DFT results

- NaCd2GaO4 (I-42m): r2SCAN meta-GGA CBM effective mass 0.23 m0
- C9H3Cl2NO2S (C2/c): DFT-LDA CBM effective mass 5.45 m0
- Ti3N4 (trititanium tetranitride) (Pnma): DFT-LDA (remark: doubtful: it includes the strain energy of another functional's geometry) enthalpy of formation -2.01 eV/atom
- NiAs-type palladium monotelluride: HSE06 hybrid DFT lowest ω_opt(Γ) (< 0 if imaginary) 76.68 1/cm
- Li2BaSiO4 (I-42m): TASK (remark: doubtful) harmonic average of the effective mass of holes over crystal directions 1.260 m0
- BaSbAs (P2_1/m): LAK (remark: doubtful) electronic DOS in a window of about ±0.2 eV centered on the Fermi energy 0.282 states/eV per atom
- CaMnAs (P4/nmm), under an applied pressure of 4.5 GPa: DFT (PBEsol) transverse wave speed c_T in a polycrystalline solid 3.208 km/s, Debye temperature Θ_D from the average sound velocity 409.8 K
- CrFe5Pd (R3m): SevenNet-l3i5 (machine-learned potential) compression modulus 207 GPa
- TlGaF6 (R-3), +3% biaxial strain in the (0001) plane, other dimensions held: r2SCAN meta-GGA strain energy E_s 1.684 meV/atom, average in-plane stress (σ_xx + σ_yy)/2 (tensile > 0) 1.304 GPa
- Sr3ZnO4 (Pm-3m): rigid-ion Morse (force field) lowest ω_opt(Γ) (< 0 if imaginary) -238.0 1/cm
- Mg2Fe2Ge2N (C2/m), +0.5% biaxial strain in the (010) plane: DFT (PBEsol) electronic DOS in a window of about ±0.2 eV centered on the Fermi energy 0.502 states/eV per atom
- Sc3Ni2Ag (P4/mmm): LAK electronic DOS in a window of about ±0.2 eV centered on the Fermi energy 0.650 states/eV per atom
- oxammite (C2H10N2O5): SevenNet-0+D3(BJ) (machine-learned potential) atomic volume 8.1 Å3/atom; vs measured: volume = 8.26 Å³/atom (diffraction)
- Ca2PdIrIn (Pmmn), Pmmn order with 0% unlike pairs: BEEF-vdW (remark: doubtful: it includes the strain energy of another functional's geometry) enthalpy of formation -0.58 eV/atom
- Na3TeF (Pm-3m), +0.5% (001) biaxial strain: r2SCAN meta-GGA calculated minimum direct band gap 3.264 eV
- SnSiGe2 (Pmc2_1): HSE06 hybrid DFT calculated energy gap 0.38 eV